{"formula": "ScAlCO", "sg": "R-3m, no. 166", "expt.": "volume 11.55 Å³/atom (293 K, diffraction)", "xc": "r²SCAN", "volume [Å³/atom]": 12}
{"formula": "Cu2ZnGe2", "sg": "I41/amd, no. 141", "xc": "r²SCAN", "volume [Å³/atom]": 16}
{"formula": "Zr2VSi", "sg": "P4/n, no. 85", "xc": "r²SCAN", "volume [Å³/atom]": 18}
{"formula": "GeTc2O6", "sg": "P42/mnm, no. 136", "xc": "r2SCANh", "volume [Å³/atom]": 10}